| Crystal | Space group | System | Theory | Remark | Result | expt. |
|---|---|---|---|---|---|---|
| ScNi2Cd | Fm-3m | - | revTPSS | - | average DOS within approximately ±0.2 eV of the Fermi level 0.721 states/eV per atom; average band velocity magnitude at EF 4.629 10⁵ m/s | - |
| Cd3SeTe2 | I-4m2, #119 | - | PET-MAD-S 1.6 (machine-learned potential) | - | formation enthalpy -0.63 eV/atom | - |
| Al3AuZr2 | R-3m, #166 | - | WC | - | formation enthalpy -0.65 eV/atom | - |
| Fe3UB2 | P6/mmm, #191 | (0001) in-plane biaxial strain of +1.5% | rSCAN | - | calculated band-gap energy 0.00 eV | - |
| Li2SiTeO6 | R3, #146 | - | PBEsol | without LO-TO splitting | top zone-centre optical mode 713 1/cm | - |
| Fe6Cu3PdIr2 | P4/mmm | - | PET-OMat-S (machine-learned potential) | - | K0 155 GPa | - |
| Ir2Fe | P-3m1, #164 | ↑↑↓ | BEEF-vdW | - | maximum atom-resolved spin moment 2.705 μB | - |
| PtCoF6 | R-3, #148 | - | vdW-DF-C09 | - | atomic volume 11.6 Å³ per atom | volume = 12.46 Å³/atom (diffraction) |
| C12H16HgN2S8 | C2/m | - | CAM-B3LYP+SOC | - | calculated min. direct gap 5.143 eV | - |
| ordered Hf0.5Zr0.5Rh2 | F-43m, #216 | - | HSE06 | - | calculated band-gap energy 0.00 eV | - |
| Ti3RuRh2 | P4/mmm | - | MS-B86bl | - | atomic volume 14.7 Å³ per atom | - |
| Sc3Pd | Cmcm | - | r2SCAN | - | atomic volume 21.8 Å³ per atom | - |
| SmLiS2 | R-3m, #166 | - | r2SCAN | - | atomic volume 21.4 Å³ per atom | - |
| Ni2ZrSiGe | I4mm, #107 | - | PBEsol | - | formation enthalpy -0.76 eV/atom | - |
| CdBaSbF | P4/nmm, #129 | - | PBEsol | - | lowest optical phonon frequency at Γ (imaginary shown as negative) 38.60 1/cm | - |
| PtNb | Pm-3m, #221 | - | r2SCAN | - | formation enthalpy -0.31 eV/atom | - |
| Mg2PbSe2Te | P3m1, #156 | - | r2SCAN | - | hole effective mass (harmonic mean over directions) 0.384 mₑ | - |
| Sb2Te3 | P-3m1, #164 | - | HSE06+D3 | - | calculated min. direct gap 0.607 eV | - |
| Cu4TiMg | F-43m, #216 | - | PBEsol | - | atomic volume 13.5 Å³ per atom | - |
| GaB3N2P2 | - | nanosheet, uniaxially strained in-plane by +1%, normal to a shortest lattice vector | PBEsol | - | CBM depth below vacuum 3.66 eV | - |
| CdAg2GeO3Se | Cm, #8 | - | PBEsol | - | lowest optical phonon frequency at Γ (imaginary shown as negative) 31.01 1/cm | - |
| CrTi2NbN4 | I-4m2 | - | r2SCAN | - | formation enthalpy -1.47 eV/atom | - |
| Mg2SnSiN4 | I-4 | +2% uniaxial strain along [001] | PBEsol | - | average strain perpendicular to the loading direction -0.781 % | - |
| YFeIrSi2 | I-4m2 | -1% biaxial strain in the (001) plane | HISS+SOC | - | calculated band-gap energy 0.00 eV | - |
| VSn2Ga3Ca3O14 | P321, #150 | - | PET-OMAD-S+D3(BJ) (machine-learned potential) | - | atomic volume 12.5 Å³ per atom | - |
| AuYSi | P63/mmc, #194 | - | rev-vdW-DF2 | - | average DOS within approximately ±0.2 eV of the Fermi level 0.391 states/eV per atom | - |
| NbSn2S4Se2 | P3m1 | on the lattice of NbMo2S4Se2 | LAK | - | calculated band-gap energy 0.00 eV | - |
| AlZn3ScO6 | R3m, #160 | biaxially strained by -2.25% in the (11-20) plane, cell otherwise fixed | HSE06 | - | calculated min. direct gap 4.012 eV; strain energy per atom 15.33 meV atom⁻¹; average in-plane stress (tensile positive) -9.703 GPa | - |
| TiNi4Au | F-43m | - | PBEsol | - | atomic volume 12.1 Å³ per atom | - |
| TaHf | Pm-3m, #221 | (001) in-plane biaxial strain of -1.5% | PBEsol | - | D_calc 15.50 g/cm^3; mean nearest-neighbour distance 2.926 Å; shortest bond length from Ta to its first coordination sphere 2.926 Å; distance from tantalum to the furthest atom in its first coordination sphere 2.926 Å; lattice strain perpendicular to the (001) planes 2.918 % | - |
| LaAgK2Cl6 | Fm-3m, #225 | - | WC | - | atomic volume 31.3 Å³ per atom | - |
| GaAl2P2As | I4mm, #107 | - | LAK | - | average DOS within approximately ±0.2 eV of the Fermi level 0.361 states/eV per atom | - |